According to WC, TaMoSi2As2 [P4mm] has an average DOS within approximately ±0.2 eV of the Fermi level of 0.398 states/eV per atom.
At the LDA level, monoclinic BiSbSeTe2 [No. 10] ([010] axis strained uniaxially by -0.75%) shows a strain energy per atom of 0.321 meV atom⁻¹ and a uniaxial tensile stress (negative in compression) of -0.446 GPa.
At the PET-OMAD-S (machine-learned potential) level, trigonal Zn2Pt2ZrSr [No. 164] shows a ΔE_f of -0.71 eV/atom.
According to r2SCAN, Ba2SrO3 [Immm] (-3% uniaxial strain along [010]) (remark: without LO-TO splitting) has an ω_max(Γ) of 314 1/cm.
At the r2SCAN level, cubic AlCo7 [No. 225] ([001] axis strained uniaxially by -0.75%) (remark: without LO-TO splitting) shows an ω_max(Γ) of 380 1/cm.
According to PET-OMat-S (machine-learned potential), Sr2Mg2HfScPd4 [C222] has a cell volume per atom of 23.4 Å³ per atom.
According to SCAN+rVV10, hexagonal potassium iododichloride [No. 194] has a calculated min. direct gap of 2.190 eV.
According to EAM (force field), Fe2PtPd [P4/mmm] (+2.4% biaxial strain in the (001) plane) has a strain energy per atom of 2.868 meV atom⁻¹ and a mean in-plane stress (negative in compression) of 0.682 GPa.
At the r2SCAN+D3(BJ) level, monoclinic NbLaBa2O6 [No. 12] ([010] axis strained uniaxially by -1%) shows a calculated min. direct gap of 3.747 eV.
According to MS1, InSbTe3 [Cmc21] (remark: doubtful: the gap is so narrow that the bands may be crossed or inverted) has a calculated min. direct gap of 0.797 eV.
According to PBEsol, cubic rhenium(VI) oxide [No. 221] has an electron-phonon coupling constant λ of 0.201 and an electronic mean free path ℓ at 300 K of 26.43 nm.
At the PBEsol on HSE06 bands+SOC level, AlBN2 [P-4m2] shows a 300 K electron mobility averaged over x, y and z of 669.4 cm²/Vs, a μ_n (⊥ c, T = 300 K) of 788.9 cm²/Vs, an electron mobility μ_e in the c direction at 300 K of 430.5 cm²/Vs, an orientation-averaged mobility of holes at 300 K of 93.03 cm²/Vs and a hole drift mobility μ_p (⊥ c, T = 300 K) of 106.2 cm²/Vs.
At the PBEsol level, tetragonal In4LiF5 [No. 87] shows a second-order elastic constant C13 of 30.81 GPa, a second-order elastic constant C33 of 51.45 GPa, a second-order elastic constant C44 of 29.33 GPa, a Poisson's ratio (Voigt–Reuss–Hill average) of 0.316, a polycrystalline longitudinal elastic wave velocity v_l of 3.046 km/s and a S-wave velocity of the polycrystalline material of 1.581 km/s.
At the r2SCAN level, Ga5As4Sb [R3m] shows an a-axis length of 4.075 Å, a c lattice constant of 49.94 Å, a calculated density of 5.342 g/cc, a mean nearest-neighbour (NN) spacing of 2.468 Å, a d_min(Ga–first shell) of 2.445 Å and a maximum first-shell Ga–neighbour separation r_max of 2.644 Å.
At the MACE-MPA-0 (machine-learned potential) level, orthorhombic AlWS4 [No. 65] shows a cell volume per atom of 19.2 Å³ per atom.
According to LDA, TaMoB2 [Amm2] has a ΔE_f of -0.72 eV/atom.
According to PBEsol, cubic Sn2Sc6O [No. 225] has a bulk modulus of 88 GPa.
At the PBEsol level, orthorhombic Al3MgBa [No. 22] shows a cell volume per atom of 24.4 Å³ per atom.
According to HSE12s, Hf3NbN4 [P-6m2] has a calculated band gap of 0.00 eV.
According to PBEsol, rhombohedral In5N2PAs2 [No. 160] (+2.4% (0001) biaxial strain) has an average DOS within approximately ±0.2 eV of the Fermi level of 0.089 states/eV per atom, a strain energy per atom of 9.996 meV atom⁻¹ and a mean in-plane stress (negative in compression) of 2.870 GPa.
At the PBEsol level, orthorhombic TaY3O7 [No. 63] shows a lowest q = 0 optical phonon frequency ν_opt (minus sign if imaginary) of -71.48 1/cm, a relative permittivity ε_r (electronic contribution, averaged over directions) of 4.657 and a directionally averaged long-wavelength refractive index of 2.158.
At the LDA level, monoclinic Ir5Mn [No. 10] shows an average DOS within approximately ±0.4 eV of the Fermi level of 0.955 states/eV per atom, a spin polarisation in the vicinity of the Fermi level of 17.61 % and a maximum local spin moment of 2.432 μB.
When unstrained BeSe (F-43m) is measured, the electronic permittivity is 6.1. At the LDA level, zinc-blende beryllium selenide (-0.5% (001) biaxial strain) shows a relative permittivity ε_r (electronic contribution, averaged over directions) of 6.124, a directionally averaged long-wavelength refractive index of 2.475 and a signed birefringence (n_ε − n_ω) of 0.008.
According to PBEsol, BaCa2SiO5 [P-42m] has an electron effective mass of 0.42 mₑ.
At the r2SCAN level, α-AgGaO2 [R-3m] (-2% uniaxial strain along [0001]) shows an average transverse strain of 0.499 %.
According to r2SCAN+SOC, TaWSi2As2 [P4mm] has a cell volume per atom of 15.7 Å³ per atom.
At the HSE06 level, tetragonal GaCu2Rh [No. 123] ([110] axis strained uniaxially by +2%) shows a calculated band gap of 0.00 eV.
According to PBEsol+DMFT, tetragonal Fe2Ba3S6 [No. 139] (remark: not the ground state) has a long-time d-shell moment in the paramagnet (maximum over sites) of 3.069 μB and a largest instantaneous d-shell moment m_inst of 3.211 μB.
At the r2SCAN level, tetragonal ZnRhPtTa [No. 119] shows a calculated density of 15.23 g/cc, a mean nearest-neighbour (NN) spacing of 2.732 Å, an a-axis length of 3.983 Å, a c lattice constant of 7.480 Å and a mean distance between the platinum site and the 12 closest atoms of 2.760 Å.
According to PBEsol, Rb2TeS2 [Cmc21] (+3% biaxial strain in the (001) plane) has a strain energy per atom of 6.984 meV atom⁻¹ and a mean in-plane stress (negative in compression) of 1.134 GPa.
At the r2SCAN level, Au2Cu2InSn [I4mm] (remark: without LO-TO splitting) shows an ω_max(Γ) of 172 1/cm.
Measurements on HfO2 (P21/c) find a volume of 11.53 Å³/atom (diffraction). At the HSE06 level, tetragonal hafnium(IV) oxide [No. 137] shows a cell volume per atom of 11.1 Å³ per atom.